DFT results

Crystal & Symmetry & Case & Method & Remark & Result & measured \\
\hline
Cu6GaSn & P-3m1 & periodic 2/2 multilayer & WC & - & atomic volume 13.0 Å³ per atom & - \\
TiSSe & - & sheet & LDA & - & density of electronic states g(E) within roughly 0.2 eV on either side of the Fermi level 0.276 states/eV per atom & - \\
InBiPBr & - & isolated sheet & r2SCAN+D3(BJ) & doubtful & vacuum work function 4.88 eV & - \\
CoNiSi2Ge2 & R-3m & periodic 2/2 multilayer & MS2 & - & density of electronic states g(E) within roughly 0.4 eV on either side of the Fermi level 0.217 states/eV per atom & - \\
Ga3P2As & Cm & - & MS2 & - & electron effective mass 0.18 m0 & - \\
InGaAsBi & Pmm2 & - & PET-MAD-S 1.6 (machine-learned potential) & - & incompressibility 47 GPa & - \\
CoPd & P-6m2 & - & PBEsol & - & density of electronic states g(E) within roughly 0.4 eV on either side of the Fermi level 1.146 states/eV per atom; spin polarization near the Fermi level -72.48 %; maximum local spin moment 1.998 μ_B & CoPd (phase not stated): ordered moment = 1.97 μB (for Co, neutron diffraction) \\
NiMn & P-6m2 & - & PW91 & doubtful & atomic volume 10.7 Å³ per atom & NiMn (P4/mmm): volume = 11.89 Å³/atom (diffraction) \\